DFT results

| Compound | Space group | Case | Theory | Result | observed |
|---|---|---|---|---|---|
| CuKrBr | P4/nmm | - | r2SCAN+D4 | E_f -0.22 eV/atom | - |
| Y4Te3S4 | C2/m | Ca_Y | the study of a defect (r2SCAN, against HSE06's band edges) | E_f(defect) at E_F = (E_V + E_C)/2 for the most favorable chemical potentials 0.39 eV | - |
| ZrPt5P | P4/mmm | - | r²SCAN | ρ 16.37 g cm⁻³; energy above the convex hull of competing phases 2 meV/atom; E_coh per atom 6.20 eV/atom; density of states at the Fermi energy 0.35 per eV per atom | - |
| rhombohedral perovskite GaLaO3 | - | - | HSE06 | mean atomic volume 11.8 A^3/atom | volume = 11.91 Å³/atom (diffraction) |